Compound; Symmetry; System; Method; Mean atomic volume [Å^3/atom]; lab value
tetragonal TaRu₂Al; P4/mmm, tetragonal; -; PBEsol; 14.3; -
trigonal MgHgZnTe₃; P3m1, trigonal; -; PBEsol; 31.9; -
Mg3Sb2; P-3m1; -1.5% biaxial strain in the (0001) plane; SevenNet-l3i5+D3(BJ) (machine-learned potential); 25.0; unstrained Mg3Sb2 (P-3m1): volume = 26.18 Å³/atom (diffraction)
B11 ZrAg; P4/nmm, tetragonal; P = 3 GPa; optB88-vdW; 19.7; ZrAg (P4/nmm) at ambient pressure: volume = 19.85 Å³/atom (diffraction)
L11 PtCu; R-3m, rhombohedral; P = 6 GPa; MEAM (force field); 13.4; -
B2 YZn; -; -2% isotropic strain within the (001) plane; PBE; 22.0; unstrained YZn (Pm-3m): volume = 22.90 Å³/atom (diffraction)
rutile SnO₂; -; -; AM05+SOC; 12.2; volume = 11.92 Å³/atom (diffraction)
cubic Nb; Im-3m, cubic; -; vdW-DF-cx; 17.7; volume = 17.98 Å³/atom (diffraction)
CsCl-type TiOs; -; -; TPSS; 14.6; volume = 14.47 Å³/atom (diffraction)
CuAl2-type Ta2Ni; I4/mcm; -; PBE; 15.7; volume = 15.69 Å³/atom (diffraction)
AuPd2CuSn2; P-3m1; -; PET-MAD-S 1.6 (machine-learned potential); 17.2; -
zinc-blende BeS; F-43m; at 3 GPa; revPBE; 14.3; -
In2AlP2Sb; I-4m2; -; PET-OMAD-S (machine-learned potential); 26.2; -
tetragonal WMoC; I-4m2, tetragonal; -; SevenNet-l3i5 (machine-learned potential); 12.6; -
MgZnTe2; P-4m2; -; PBE+D3; 31.3; -
CaPd2Si2; I4/mmm; -; PBE; 17.9; -
tetragonal ordered K₀.₂₅Na₀.₇₅MgSb; I4mm, tetragonal; -; PET-OMAD-S (machine-learned potential); 28.1; -
Al3GaSb4; P-43m; -; PET-OMAD-S (machine-learned potential); 29.0; -
trigonal SrGaSiH; P3m1, trigonal; +2.4% isotropic strain within the (0001) plane; PBEsol; 18.5; unstrained SrGaSiH (P3m1): volume = 19.00 Å³/atom (diffraction)
trigonal BaCd₂P₂; P-3m1, trigonal; -; PBEsol; 24.8; -
zinc-blende ZnSe; F-43m; -; r2SCAN; 22.8; volume = 22.55 Å³/atom (diffraction)
tetragonal AlB₂N₃; I-4m2, tetragonal; -1% isotropic strain within the (100) plane; PBEsol; 7.2; -
marcasite-type OsP2; Pnnm; -; r2SCAN; 14.8; volume = 14.64 Å³/atom (diffraction)
rhombohedral CaGeN₂; R-3m, rhombohedral; -; PBEsol; 17.2; -
rhombohedral ordered Cd₀.₅Mg₀.₅Se; R3m, rhombohedral; -; LDA; 26.2; -
alpha-Zr; -; -; r2SCAN; 23.5; volume = 23.28 Å³/atom (diffraction)
Ti2PtAl; P3m1; -; PBE+rVV10L; 16.1; -
rhombohedral NaHF₂; R-3m, rhombohedral; -; LDA; 11.0; volume = 11.98 Å³/atom (diffraction)
Li; Im-3m; -; PET-OMAD-S (machine-learned potential); 20.2; volume = 21.05 Å³/atom (20 K, diffraction)
orthorhombic ordered Sn₀.₅Si₀.₅O₂; Cmmm, orthorhombic; -; rigid-ion Morse (force field); 10.1; -
InGaN2; P-4m2; -1% biaxial strain in the (110) plane; GFN1-xTB (tight binding); 14.7; -
TaWSi4; P4/mmm; -; MACE-MPA-0 (machine-learned potential); 13.9; -